First-principles data

| Compound | Space group | Method | Mean atomic volume [A^3/atom] | observed |
|---|---|---|---|---|
| Pb6Sn2Se5Te3 | Pm | PET-OMat-S (machine-learned potential) | 31.7 | - |
| beta-HgS | - | PBEsol | 25.5 | volume 25.05 Å³/atom (diffraction) |
| wurtzite CdTe | - | PET-OMat-S (machine-learned potential) | 36.4 | CdTe (F-43m): volume 34.01 Å³/atom (diffraction) |
| TiW2 | Cmmm | EAM (force field) | 16.4 | - |
| AlGa2N3 | P3m1 | MACE-MPA-0 (machine-learned potential) | 11.3 | - |
| RuMoN2 | Pnnm | PBE | 9.9 | - |
| TiZr5O6 | P-6 | PBE | 12.6 | - |
| Cu2Ca3O4Cl2 | I4/mmm | SevenNet-l3i5 (machine-learned potential) | 14.9 | - |
| AlInO3 | Cm | revPBE | 11.8 | - |
| TiHfC2 | R-3m | PBEsol | 11.1 | - |
| PbSO3 | P21/m | MACE-MPA-0 (machine-learned potential) | 15.8 | volume 14.77 Å³/atom (diffraction) |
| NiPtRu2 | P3m1 | PBEsol | 13.2 | - |